DFT results

Compound, Symmetry, System, Theory, Remark, Result, experimental value
SnCdSTe, Pmmn, -, r²SCAN, -, theoretical bandgap 0.0 eV, -
(001) Zr4NbC4 surface, I4/m, 4.7 Å film, PBEsol, -, E_vac − EF 3.4 eV, -
In2S3, I41/amd, "Se substituting for S (site 1 of 3), 1 in 24", vdW-DF3-opt2, -, energy of substitution 0.5 eV, -
MgInBr3, Pnma, -, HSE06, -, theoretical direct band gap 3.135 eV, -
Ti4MoCo3, P4/mmm, -, r2SCAN+rVV10, -, electronic density of states near the Fermi level (within about 0.2 eV) 0.900 states/eV per atom, -
(100) V5Ru2 surface, C2/m, 13.9 Å film, PBEsol, -, theoretical bandgap 0.0 eV, -
MnNi6Sb, P-6m2, "Pd substituting for Ni (site 2 of 2), 1 in 18", PBEsol, not the ground state, "a 5.131 angstrom; c-axis length 4.154 angstrom; ⟨dNN⟩ (dopant site, 12-fold coordination) 2.597 angstrom; lattice volume change on a per-atom basis 1.909 %", -
MnCu3Fe2Ge6, C2/m, -, r²SCAN, -, electronic density of states near the Fermi level (within about 0.4 eV) 0.467 states/eV per atom; near-EF spin polarization 5.37 %; largest single-site spin moment (m_max) 2.894 μ_B; excess enthalpy over a mechanical mixture of Cmmm Mn2FeGe3 and Cmmm Cu2FeGe3 3.669 meV per atom, -
(001) KTlCl4 surface, I41/a, 11.3 Å film, HLE17, -, electron affinity 6.4 eV, -
Pd2OCl2, I41/amd, "neutral Cl monovacancy, 30-atom cell", HSE06, -, theoretical maximum gap around the Fermi energy 1.188 eV; theoretical E_LUMO − E_HOMO 1.188 eV; net spin magnetisation per cell 1 μ_B; largest single-site spin moment (m_max) 0.271 μ_B, -
Sr2SnO4, Cmce, "Si atom occupying a Sn lattice site, 1 in 4", BEEF-vdW, -, theoretical maximum gap around the Fermi energy 3.155 eV; theoretical E_LUMO − E_HOMO 3.155 eV, "undoped Sr2SnO4 (Cmce): optical gap = 4.6 eV (roughly, at an unstated temperature, by optical absorption)"
Co3Al3Si, R-3m, "Ga atom occupying a Si lattice site, 1 in 4", r²SCAN, doubtful, energy of substitution 0.3 eV, -
Cd3ZnSe4, Pm, "neutral Se vacancy (site 1 of 4), 32-atom cell, from the pure elements", HSE06, doubtful: it includes the strain energy of another functional's geometry, E_f 2.9 eV, -
(100) In4AlP2Sb3 surface, C2, 4.9 Å film, HSE06, "doubtful: the run may have ended in a false, metastable or unconverged electronic or spin state", theoretical bandgap 0.3 eV, -
BaZrO3, R-3c, -, HISS, -, theoretical bandgap 5.6 eV, "BaZrO3 (cubic perovskite, Pm-3m): band gap = 5.3 eV"
MgZnS2, Pna21, "neutral Zn on the Mg site, 32-atom cell", HSE06, -, average outward relaxation of the first-neighbor shell around the defect -0.073 angstrom; largest host-atom relaxation distance 0.081 angstrom, -
SrAgGa6, P4/mmm, -, r2SCAN+SOC, -, electronic density of states near the Fermi level (within about 0.4 eV) 0.263 states/eV per atom, -
(001) MnAl2Ge surface, Cmcm, 7.9 Å film, LDA, -, E_vac − EF 3.8 eV, -
Pt3In2, P63/mmc, "Ge atom occupying an In lattice site (site 1 of 3), 1 in 16", r2SCAN+SOC, doubtful: it includes the strain energy of another functional's geometry, energy of substitution 0.6 eV, -
Mo3Ni, Pm-3n, "Pb atom occupying a Mo lattice site, 1 in 24", HSE06, -, electronic density of states near the Fermi level (within about 0.4 eV) 0.716 states/eV per atom, -
ScIn3Si4O14, R-3m, -, rSCAN, -, mh* (harmonic average over directions) 1.315 m₀, -
In3Ga3As4Sb2, Pm, "Te atom occupying an As lattice site (site 4 of 4), 1 in 8", r²SCAN, doubtful, energy of substitution 0.4 eV, -
MgAgSe2O6, C2/m, "Sb substituting for Se, 1 in 6", PET-OMat-S (machine-learned potential), -, energy of substitution 0.1 eV, -
NpB12, Fm-3m, "(001) surface, 7.4 Å film", CHGNet 0.3.0 (machine-learned potential), -, surface formation energy 2.2 J m-2, -
CaYPd6, P4/mmm, -, r²SCAN, -, electronic density of states near the Fermi level (within about 0.4 eV) 0.659 states/eV per atom, -
SrLa2Sn2, P4/mbm, "(100) surface, 9.0 Å film", r²SCAN, -, surface formation energy 0.9 J m-2, -
LiCaAs, P4/nmm, -, HSE06, -, theoretical bandgap 1.7 eV, -
Y8C3NS4, R-3m, "neutral S monovacancy (site 2 of 2), 32-atom cell", HSE06, -, electronic density of states near the Fermi level (within about 0.4 eV) 0.165 states/eV per atom, -
(101) Sr4SnP surface, P4/mmm, 13.1 Å film, PBEsol, -, electronic density of states near the Fermi level (within about 0.2 eV) 0.567 states/eV per atom, -
(10-10) Zr2Ni4ZnAl surface, P-3m1, 3.5 Å film, PBEsol, -, electronic density of states near the Fermi level (within about 0.2 eV) 0.939 states/eV per atom, -
Ba2SH2, P-3m1, -, LDA, -, effective mass of electrons 0.66 m₀, -
ZrTe, P-6m2, "Ag atom occupying a Zr lattice site, 1 in 18", HSE06, -, energy of substitution 3.0 eV, -